Calculated properties

crystal; symmetry; system; functional; remark; result; measured
Al3Ga5P2Sb6; Pm; -; DFT-r2SCAN; -; volume per atom 26.8 Å^3/atom; -
orthorhombic NbRh; Pmma; -; BLYP; -; DOS near E_F (about ±0.4 eV) 0.913 states/eV per atom; -
TaV2N; C2/m; (001) surface, 8.4 Å film; DFT-r2SCAN; doubtful; electron work function 3.68 eV; -
cubic TiNi2Sn; Fm-3m; (110) surface, thickness t = 4.3 Å; r²SCAN+rVV10; -; electron work function 4.58 eV; -
orthorhombic V2NbWTe8; Pmm2; -; r²SCAN+rVV10; -; net magnetic moment μ 0.14 μB per atom; -
tetragonal HfTiNiSi2; I-4m2; (100) surface, thickness t = 7.6 Å; PET-OMat-S+D3(BJ) (machine-learned potential); -; surface energy γ 2.33 J m-2; -
trigonal strontium metatantalate; P-31m; (11-20) surface, thickness t = 10.6 Å; DFT-HSE06; -; ionization potential (IP) 8.67 eV; -
trigonal SrCu2SnSb2; P-3m1; v_Sb^{0}, supercell size: 24 atoms, reference: pure elements; DFT-r2SCAN; -; E_f 2.38 eV; -
trigonal Cr2Mn; P-3m1; (10-11) surface, thickness t = 9.9 Å; DFT-PBEsol; -; DOS near E_F (about ±0.2 eV) 1.312 states/eV per atom; -
tetragonal CrPd4; I4/m; -; r²SCAN+SOC; not the ground state; "DOS near E_F (about ±0.2 eV) 1.184 states/eV per atom; largest atomic spin magnetic moment 3.504 μ_B; maximum absolute m_orb over all atomic sites 0.030 μ_B"; -
orthorhombic gallium tantalate; Pbcn; Si_Ga, sublattice concentration 1/8; vdW-DF2; -; "calculated largest gap near E_F 3.147 eV; calculated energy gap between occupied and unoccupied states 0.000 eV"; undoped GaTaO4 (P2/c): band gap = 4.61 eV (powder, diffuse reflectance)
cubic CuAlGe; F-43m; -; PET-MAD-S 1.6 (machine-learned potential); -; E_f -0.06 eV/atom; -
tetragonal PtAu2Zn; P4mm; -; r²SCAN+rVV10; doubtful: it includes the strain energy of another functional's geometry; E_f -0.23 eV/atom; -
trigonal Cs2UI6; P-3m1; (10-10) surface, thickness t = 14.3 Å; DFT-r2SCAN; -; ionization potential (IP) 5.08 eV; -
hexagonal Hf5Si3; P6_3/mcm; Co_Si, sublattice concentration 1/12; HISS; -; DOS near E_F (about ±0.4 eV) 0.423 states/eV per atom; -
TiNi5; -; (010) film, about 10 Å thick, with Cu for the outermost Ni; optB86b-vdW; -; DOS near E_F (about ±0.2 eV) 0.830 states/eV per atom; -